Heusler Au2ZrIn in Fm-3m by r2SCAN meta-GGA => E_form -0.52 eV per atom
LiRb2PO4 in Cmc21, orthorhombic by r2SCAN+rVV10 => E_form -2.50 eV per atom
Bi3Pt2Te in P-3m1, trigonal by r2SCAN+D4 => E_form -0.30 eV per atom
TiMnSe4 in P2/m, monoclinic by r2SCAN+rVV10 => E_form -0.96 eV per atom
Cd11GaC12N24 in C2/m, monoclinic by B3LYP => E_form 0.12 eV per atom
SnCu4Nb in F-43m, cubic, spin polarisation off by r2SCAN meta-GGA => E_form 0.16 eV per atom
orthorhombic perovskite TiMgO3 by r2SCAN meta-GGA => E_form -3.16 eV per atom; vs experiment: TiMgO3 (R-3): formation enthalpy = -1573.6 kJ/mol
As2TeSe6 in C2/m, monoclinic by r2SCAN+D4 => E_form 0.01 eV per atom
Pb2Cd2SbP3 in C2, monoclinic by r2SCAN+rVV10 => E_form 0.06 eV per atom
GeF3 in Fm-3m, cubic by r2SCAN meta-GGA => E_form -2.40 eV per atom
BaGe4O9 in C2, monoclinic by r2SCAN meta-GGA => E_form -2.07 eV per atom
UBa2S6 in P42/nmc, tetragonal by r2SCAN meta-GGA => E_form -1.77 eV per atom
Zn2PtGd in Cmcm, orthorhombic by r2SCAN meta-GGA => E_form -0.75 eV per atom
AgAuTeSe3 in P21/m by r2SCAN+rVV10 => E_form -0.07 eV per atom
CaBe2Ge2-type Ni2CeAs2 by r2SCAN meta-GGA => E_form -0.90 eV per atom
Tb4Se3 in R-3m by r2SCAN+rVV10 => E_form -1.76 eV per atom
Pt3Bi2Se2 in C2/m by r2SCAN meta-GGA => E_form -0.33 eV per atom
L21 ZnCo2Ge by r2SCAN meta-GGA => E_form -0.03 eV per atom
Nb18Ta9B36S in Imm2, orthorhombic, spin polarisation off by r2SCAN meta-GGA => E_form -0.68 eV per atom
V4Ni2O9 in P-3c1, trigonal by r2SCAN meta-GGA => E_form -2.27 eV per atom
Ti6O2N in P-31m, trigonal by r2SCAN meta-GGA => E_form -1.79 eV per atom
Pd3Te4 in C2/m, monoclinic by r2SCAN meta-GGA => E_form -0.34 eV per atom
AuLaO3 in Pbcm, orthorhombic by r2SCAN meta-GGA => E_form -2.09 eV per atom
Ti5Cs2O11 in C2/m, monoclinic by r2SCAN meta-GGA => E_form -3.13 eV per atom
NbS3 in P21/m by r2SCAN+D4 => E_form -0.92 eV per atom
Ga3IrBa in I4mm, tetragonal by r2SCAN+rVV10 => E_form -0.51 eV per atom
Pd5S2 in C2/c, monoclinic by r2SCAN+rVV10 => E_form -0.25 eV per atom
Ni5Ba2Ge4 in C2/m, monoclinic by r2SCAN meta-GGA => E_form -0.47 eV per atom
Ni2MnGa in P4/mmm by r2SCAN meta-GGA => E_form -0.36 eV per atom; vs experiment: Ni2MnGa (Fm-3m): formation enthalpy = -119 kJ/mol, or -0.309 eV per atom (give or take 0.04, by high-temperature direct reaction calorimetry)
Ti36B in P-3m1, trigonal, spin polarisation off by r2SCAN meta-GGA => E_form 0.00 eV per atom
PdAg2S in Cmcm by r2SCAN meta-GGA => E_form -0.20 eV per atom
IrLa2Ge2 in C2/m, monoclinic by r2SCAN meta-GGA => E_form -0.93 eV per atom